Computed values

MACE-MPA-0 (machine-learned potential) predicts that V3WC4 in Pm-3m has a bulk elastic modulus of 360 GPa.

DFT (PBE) predicts that TaMo6 in Fmmm (+2% uniaxial strain along [010]) has a volume per atom of 16.2 A^3/atom.

optB88-vdW gives Nb3VO8 in Cmmm (remark: not the ground state) a total magnetic moment per atom of 0.25 Bohr magnetons per atom.

WC gives delta-zirconium(II) hydride in Fm-3m, No. 225 a N(E) within ~0.2 eV of EF of 0.466 states/eV per atom and an avg. Fermi velocity vF of 2.578 10⁵ m/s.

PET-OMat-S (machine-learned potential) gives manganese monotelluride in P63/mmc, No. 194 (+6.75% [11-20]/[0001] shear strain) (remark: doubtful: it relaxed to a cell whose proportions differ from the given one's by over 8%) a strain energy Es of 7.449 meV/atom and a τ_shear of 1.512 GPa.

DFT-LDA gives Sn2Zn2SSe3 in Pm, No. 6 (at p = 2 GPa) a direction-averaged hole mass mh (harmonic mean) of 0.705 m_e.

DFT (PBEsol) predicts that tungsten mononitride in P63mc, No. 186 (biaxially strained by +2.4% in the (10-10) plane, cell otherwise fixed) has a N(E) within ~0.2 eV of EF of 0.698 states/eV per atom, an avg. Fermi velocity vF of 3.855 10⁵ m/s, a strain energy Es of 30.75 meV/atom and an average in-plane stress (σxx + σyy)/2 (tensile > 0) of 16.94 GPa.

r2SCAN meta-GGA gives Zr2SnO3 in P-6m2, No. 187 (remark: doubtful: it includes the strain energy of another functional's geometry) a ΔHf of -2.27 eV atom⁻¹.

vdW-DF-cx gives Sc4GeTe7 in P-3m1 (remark: doubtful: it includes the strain energy of another functional's geometry) a ΔHf of -1.01 eV atom⁻¹.

MACE-MPA-0+D3(BJ) (machine-learned potential) gives ScCdInO4 in R3m (remark: without LO-TO splitting) a highest-frequency Γ mode without LO–TO splitting of 557 cm-1.

DFT (PBEsol) gives ZnCdC2O6 in R-3, No. 148 a me* of 0.71 m_e.

DFT (PBE) gives CoCu in P-6m2, No. 187 a mass per unit volume of 8.905 g/cc, a mean nearest-neighbour (NN) spacing of 2.467 Å, a lattice constant a of 2.516 Å and a unit cell dimension c of 16.67 Å.

r2SCAN meta-GGA gives Sc3Co2Ge3 in Cmcm, No. 63 (biaxial ε∥ = -2%, (001) plane) a N(E) within ~0.4 eV of EF of 0.575 states/eV per atom, a strain energy Es of 10.02 meV/atom and an average in-plane stress (σxx + σyy)/2 (tensile > 0) of -4.690 GPa.

DFT-LDA gives GeSi2 in Imma, No. 74 (at p = 4.5 GPa) a theoretical Eg of 0.28 eV.

PET-OMAD-S (machine-learned potential) predicts that HfZrSe4 in P-4m2, No. 115 has a ΔHf of -1.05 eV atom⁻¹.

GLLB-SC gives Cd2SSe in P3m1 (+3% biaxial strain in the (11-20) plane, other dimensions held) a theoretical minimum vertical band gap of 1.481 eV.

DFT (PBEsol) gives Na2BeSiO4 in Pc, No. 7 a me* of 0.47 m_e.

Experimentally, TaC (Fm-3m) at ambient pressure has a volume of 11.04 Å³/atom (diffraction). DFT (PBEsol) predicts that TaC in P63/mmc (at 3 GPa) has a volume per atom of 12.8 A^3/atom.

SevenNet-l3i5+D3(BJ) (machine-learned potential) gives Ga2SeS in P63mc, No. 186 (uniaxial [1-100] strain of -1%) a volume per atom of 23.0 A^3/atom.

DFT (PBE) predicts that Mg2ZnO3 in P-3m1 (-1.2% uniaxial strain along [0001]) (remark: without LO-TO splitting) has a highest-frequency Γ mode without LO–TO splitting of 604 cm-1.

MACE-MPA-0+D3(BJ) (machine-learned potential) gives WSSe in R3m, No. 160 a volume per atom of 18.8 A^3/atom.

PET-OMat-S+D3(BJ) (machine-learned potential) predicts that TaNbP2 in Imm2, No. 44 (biaxial ε∥ = +1%, (100) plane) has a volume per atom of 15.7 A^3/atom.

PBE+D3(BJ) gives WMo2ReS8 in P-6m2, No. 187 (biaxial ε∥ = +2.4%, (0001) plane) a (0001) out-of-plane strain of -0.956 %.

DFT (PBE) predicts that MnFePd6 in P4/mmm, No. 123 has a ΔHf of -0.17 eV atom⁻¹.